Pb4Fe3O8Cl (P4/mmm): calculated and measured properties

Lattice constant c. Calculations give 15.47 Å with r2SCAN meta-GGA. Measurements give 15.287 Å (hematophanite, X-ray diffraction), 15.252 Å (10 K, neutron powder diffraction) and 15.309 Å (295 K, neutron powder diffraction).

Density. Calculations give 8.14 g/cm³ with r2SCAN+U and 8.113 g/cm³ with r2SCAN meta-GGA. In the lab it is 7.7 g/cm³ (hematophanite).

Lattice constant a. Calculations give 3.917 Å with r2SCAN meta-GGA. In the lab it is 3.91 Å (hematophanite, X-ray diffraction), 3.905 Å (10 K, neutron powder diffraction) and 3.915 Å (295 K, neutron powder diffraction).